First-principles data

[DFT (r2SCAN)] PbTi3O7 (P21/m, monoclinic): lattice constant a = 6.611 angstrom, lattice parameter b = 3.814 angstrom, lattice parameter c = 10.77 angstrom, mass density = 5.718 g cm⁻³, mean NN distance = 1.913 angstrom, ∠(a, c) of the conventional cell = 98.19 deg [observed: density = 5790 kg/m³, or 5.79 g/cm³ (monoclinic)]
[rVV10] C8H10N2O6 (P1, triclinic): lattice constant a = 4.856 angstrom, lattice parameter b = 5.289 angstrom, lattice parameter c = 9.541 angstrom, mass density = 1.624 g cm⁻³, mean NN distance = 1.111 angstrom [observed: a = 4.918, b = 5.49, c = 9.532 Å (293 K, X-ray diffraction, on the paper's own axes)]
[DFT-PBEsol] BaCdAsF (P4/nmm, tetragonal), -1.5% uniaxial strain along [001]: lattice constant a = 4.405 angstrom, lattice parameter c = 9.311 angstrom, mass density = 6.319 g cm⁻³, mean NN distance = 2.703 angstrom, shortest Ba–neighbor distance in the first coordination shell = 2.635 angstrom, first-shell Ba bond distance (max.) = 2.635 angstrom [observed: unstrained BaCdAsF (P4/nmm): a = 4.401 Å (powder)]
[DFT (r2SCAN)] Ti8AgPdZn2 (I4/mmm, tetragonal): lattice constant a = 4.232 angstrom, lattice parameter c = 21.82 angstrom, mass density = 6.185 g cm⁻³, mean NN distance = 2.774 angstrom
[DFT (r2SCAN)] CaCoNi2Ga4 (R-3m, rhombohedral), -0.75% biaxial strain in the (10-10) plane: lattice constant a = 4.013 angstrom, lattice parameter c = 26.78 angstrom, mass density = 6.653 g cm⁻³, mean NN distance = 2.513 angstrom, shortest Co–neighbor distance in the first coordination shell = 2.470 angstrom, first-shell Co bond distance (max.) = 2.478 angstrom
[DFT (r2SCAN)] Mn3Co4Pt (P-4m2, tetragonal) (remark: doubtful): lattice constant a = 3.679 angstrom, lattice parameter c = 7.415 angstrom, mass density = 9.855 g cm⁻³, mean NN distance = 2.539 angstrom
[DFT (r2SCAN)] TiPt5P (P4/mmm, tetragonal), +2% biaxial strain in the (001) plane: lattice constant a = 4.015 angstrom, lattice parameter c = 6.731 angstrom, mass density = 16.13 g cm⁻³, mean NN distance = 2.559 angstrom, shortest Ti–neighbor distance in the first coordination shell = 2.782 angstrom, first-shell Ti bond distance (max.) = 2.839 angstrom
[hybrid DFT (HSE06)] rock-salt YN (Fm-3m): lattice constant a = 4.882 angstrom, mass density = 5.876 g cm⁻³, mean NN distance = 2.441 angstrom, shortest N–neighbor distance in the first coordination shell = 2.441 angstrom, first-shell N bond distance (max.) = 2.441 angstrom [observed: a = 4.877 Å (NaCl type, 296 K), density = 5.887 g/cm³ (X-ray)]
[r2SCAN+D3(BJ)] Hf2Sn3Se10 (C2/m, monoclinic): lattice constant a = 14.03 angstrom, lattice parameter b = 3.786 angstrom, lattice parameter c = 14.75 angstrom, mass density = 6.373 g cm⁻³, mean NN distance = 2.683 angstrom, ∠(a, c) of the conventional cell = 92.02 deg
[HSE06+D3] Se2S (P21), -2.4% biaxial strain in the (001) plane: lattice constant a = 4.273 angstrom, lattice parameter b = 8.480 angstrom, lattice parameter c = 4.709 angstrom, mass density = 3.698 g cm⁻³, mean NN distance = 2.201 angstrom, shortest Se–neighbor distance in the first coordination shell = 2.200 angstrom
[hybrid DFT (HSE06)] magnesium acetylide (P42/mnm, tetragonal), +1.6% biaxial strain in the (001) plane: lattice constant a = 3.988 angstrom, lattice parameter c = 4.888 angstrom, mass density = 2.064 g cm⁻³, mean NN distance = 1.564 angstrom, shortest Mg–neighbor distance in the first coordination shell = 2.197 angstrom, first-shell Mg bond distance (max.) = 2.197 angstrom [observed: unstrained MgC2 (P42/mnm): a = 3.934, c = 5.021 Å (powder, diffraction); unstrained MgC2 (tetragonal, P42/mnm): density = 2.07 g/cm³]
[DFT (r2SCAN)] ordered Y2Si2.5Ge0.5 (C2/m, monoclinic), +0.5% uniaxial strain along [001]: lattice constant a = 7.246 angstrom, lattice parameter b = 8.442 angstrom, lattice parameter c = 7.262 angstrom, mass density = 4.641 g cm⁻³, mean NN distance = 2.688 angstrom, shortest Si–neighbor distance in the first coordination shell = 2.404 angstrom
[DFT (r2SCAN)] wurtzite-stannite Ag2HgSnSe4, +1% uniaxial strain along [001]: lattice constant a = 8.448 angstrom, lattice parameter b = 7.468 angstrom, lattice parameter c = 7.174 angstrom, mass density = 6.244 g cm⁻³, mean NN distance = 2.590 angstrom, shortest Hg–neighbor distance in the first coordination shell = 2.657 angstrom [observed: Ag2HgSnSe4 (Pmn21): a = 8.461, b = 7.34, c = 6.99 Å (diffraction, on the paper's own axes); unstrained Ag2HgSnSe4 (orthorhombic, Pmn21): density = 6.523 g/cm³ (calculated from X-ray data)]
[DFT-PBEsol] BaYMn4P4 (P4/mmm, tetragonal), at 1.5 GPa: lattice constant a = 3.768 angstrom, lattice parameter c = 11.05 angstrom, mass density = 6.034 g cm⁻³, mean NN distance = 2.404 angstrom, shortest Ba–neighbor distance in the first coordination shell = 3.260 angstrom, first-shell Ba bond distance (max.) = 3.768 angstrom
[DFT (r2SCAN)] Au4Ge (P4/nbm, tetragonal) (remark: doubtful: two programs disagree under PBEsol): lattice constant a = 5.596 angstrom
[DFT (r2SCAN)] MgRuIn (Amm2): lattice constant a = 4.415 angstrom, lattice parameter b = 3.360 angstrom, lattice parameter c = 13.77 angstrom, mass density = 7.810 g cm⁻³, mean NN distance = 2.768 angstrom, shortest In–neighbor distance in the first coordination shell = 2.783 angstrom
[DFT (r2SCAN)] Sc2IrCu (Fm-3m, cubic): lattice constant a = 6.443 angstrom, mass density = 8.584 g cm⁻³, mean NN distance = 2.790 angstrom
[DFT-PBEsol] Co2PtPd (P4/mmm, tetragonal), -1% uniaxial strain along [001]: lattice constant a = 2.654 angstrom, lattice parameter c = 14.49 angstrom, mass density = 13.65 g cm⁻³, mean NN distance = 2.604 angstrom, shortest Co–neighbor distance in the first coordination shell = 2.599 angstrom, first-shell Co bond distance (max.) = 2.654 angstrom
[DFT (r2SCAN)] Mn4AlC2As (P-6m2, hexagonal), no spin: lattice constant a = 2.907 angstrom, lattice parameter c = 11.71 angstrom, mass density = 6.700 g cm⁻³, mean NN distance = 2.092 angstrom
[DFT-PBEsol] Co4PtNi3 (C2/m, monoclinic): lattice constant a = 16.86 angstrom, lattice parameter b = 2.537 angstrom, lattice parameter c = 4.303 angstrom, mass density = 11.32 g cm⁻³, mean NN distance = 2.458 angstrom, ∠(a, c) of the conventional cell = 104.8 deg
[r2SCAN+D3(BJ)] anorpiment (As2S3) (P-1), at 1 GPa: lattice constant a = 5.716 angstrom, lattice parameter b = 8.616 angstrom, lattice parameter c = 10.01 angstrom, mass density = 3.494 g cm⁻³, mean NN distance = 2.255 angstrom, shortest As–neighbor distance in the first coordination shell = 2.249 angstrom [observed: As2S3 (P-1): a = 5.758, b = 8.717, c = 10.268 Å (single crystal, single-crystal X-ray diffraction, on the paper's own axes); As2S3 (orpiment, P21/c) at ambient pressure: density = 3.49 g/cm³ (specific gravity)]
[r2SCAN+D3(BJ)] Sb3AsS3 (R-3m, rhombohedral): lattice constant a = 3.918 angstrom, lattice parameter c = 78.96 angstrom, mass density = 5.091 g cm⁻³, mean NN distance = 2.700 angstrom, shortest Sb–neighbor distance in the first coordination shell = 2.658 angstrom, first-shell Sb bond distance (max.) = 2.888 angstrom
[DFT-PBEsol] Fe8GaN4 (I4/m, tetragonal): lattice constant a = 9.238 angstrom, lattice parameter c = 2.822 angstrom, mass density = 7.896 g cm⁻³, mean NN distance = 1.899 angstrom
[DFT (r2SCAN)] Y5N (R-3m, rhombohedral): lattice constant a = 3.538 angstrom, lattice parameter c = 44.74 angstrom, mass density = 4.710 g cm⁻³, mean NN distance = 2.988 angstrom
[hybrid DFT (HSE06)] Ruddlesden-Popper Sr2SnO4 (I4/mmm), at 3 GPa: lattice constant a = 4.026 angstrom, lattice parameter c = 12.54 angstrom, mass density = 5.851 g cm⁻³, mean NN distance = 2.129 angstrom, shortest Sr–neighbor distance in the first coordination shell = 2.380 angstrom, first-shell Sr bond distance (max.) = 2.380 angstrom [observed: Sr2SnO4 (I4/mmm) at ambient pressure: a = 4.053, c = 12.6 Å (powder XRD)]
[DFT-PBEsol] Cr4Cu2CN (Pmm2), -0.75% uniaxial strain along [001]: lattice constant a = 2.717 angstrom, lattice parameter b = 3.870 angstrom, lattice parameter c = 7.683 angstrom, mass density = 7.422 g cm⁻³, mean NN distance = 2.023 angstrom, shortest C–neighbor distance in the first coordination shell = 1.870 angstrom
[hybrid DFT (HSE06)] Pb3CdS2Se2 (R3m, rhombohedral): lattice constant a = 4.200 angstrom, lattice parameter c = 41.18 angstrom, mass density = 7.572 g cm⁻³, mean NN distance = 2.938 angstrom, shortest Pb–neighbor distance in the first coordination shell = 2.968 angstrom, first-shell Pb bond distance (max.) = 3.056 angstrom
[r2SCAN+D3(BJ)] nitrogen (P21, monoclinic), at 3 GPa (remark: doubtful): lattice constant a = 3.202 angstrom, lattice parameter c = 3.351 angstrom, mean NN distance = 1.106 angstrom
[DFT (r2SCAN)] ordered Hf1.5Zr0.5C (Pm, monoclinic), -2% uniaxial strain along [010]: lattice constant a = 5.673 angstrom, lattice parameter b = 3.225 angstrom, lattice parameter c = 5.746 angstrom, mass density = 11.01 g cm⁻³, mean NN distance = 2.250 angstrom, shortest Zr–neighbor distance in the first coordination shell = 2.293 angstrom
[HSE06+D3] oxammite (C2H10N2O5): lattice constant a = 7.907 angstrom, lattice parameter b = 10.25 angstrom, lattice parameter c = 3.699 angstrom, mass density = 1.574 g cm⁻³, mean NN distance = 1.096 angstrom, shortest H–neighbor distance in the first coordination shell = 0.984 angstrom [observed: a = 8.027, b = 10.298, c = 3.816 Å (diffraction, on the paper's own axes)]
[DFT (r2SCAN)] TiNi4Au (F-43m), at 10 GPa: lattice constant a = 6.552 angstrom, mass density = 11.33 g cm⁻³, mean NN distance = 2.449 angstrom, shortest Ti–neighbor distance in the first coordination shell = 2.716 angstrom, first-shell Ti bond distance (max.) = 2.837 angstrom, volume change = -4.203 %
[DFT (r2SCAN)] Ti3Nb3Ge4 (Amm2, orthorhombic), -1% biaxial strain in the (001) plane: lattice constant a = 3.474 angstrom, lattice parameter b = 9.515 angstrom, lattice parameter c = 9.737 angstrom, mass density = 7.356 g cm⁻³, mean NN distance = 2.571 angstrom, shortest Nb–neighbor distance in the first coordination shell = 2.628 angstrom